DFT (PBEsol) gives AlCuZn [Ama2] a bulk modulus of 113 GPa.

DFT (PBEsol) predicts that AlMo2Ti [F-43m] has a volume of 15.2 Å³/atom.

HSE06+D3(BJ) gives MoW2S5Te [Cm] a theoretical band gap of 1.54 eV.

r2SCAN+D3(BJ) gives Ta2HfS5Se [P3m1] a volume of 20.7 Å³/atom.

DFT (PBEsol) predicts that chalcopyrite copper aluminium diselenide has a volume of 21.3 Å³/atom. As measured, it has a volume of 21.54 Å³/atom (diffraction).

DFT (r2SCAN) predicts that AgVZr [P4/nmm] (under 2.5 GPa) has a density of states within about 0.2 eV of the Fermi level of 0.795 states/eV per atom.

rSCAN predicts that GaPt5 [P2/m] has a density of states within about 0.4 eV of the Fermi level of 0.769 states/eV per atom.

hybrid DFT (HSE06) gives GaIn5P5As [P3m1] a theoretical band gap of 0.95 eV.